Task: estimate the EAM (force field) result for Zr3PtCu2Al3 (P-62m) (remark: doubtful: it relaxed to a cell whose proportions differ from the given one's by over 8%).
Answer: Voigt–Reuss–Hill shear modulus 20.88 GPa, Young's modulus (Voigt–Reuss–Hill average) 58.98 GPa, elastic tensor component C11 142.6 GPa, elastic tensor component C12 108.9 GPa, elastic tensor component C13 100.4 GPa and elastic tensor component C33 117.1 GPa

Q: What does MACE-MPA-0 (machine-learned potential) give for SrCO₃ (Ama2)?
A: The Voigt–Reuss–Hill shear modulus is 17.72 GPa, the Young's modulus (Voigt–Reuss–Hill average) is 47.48 GPa, the νH is 0.339, the isotropic aggregate VP is 4.677 km/s, the polycrystalline transverse sound velocity is 2.306 km/s and the θD from elastic constants is 314.6 K.
Experimentally, SrCO3 (Pnma) has a shear modulus of 31 GPa (Brillouin scattering), a longitudinal speed of sound of 5.3 km/s (isotropic average from Brillouin elastic constants) and a transverse speed of sound of 2.8 km/s (isotropic average from Brillouin elastic constants).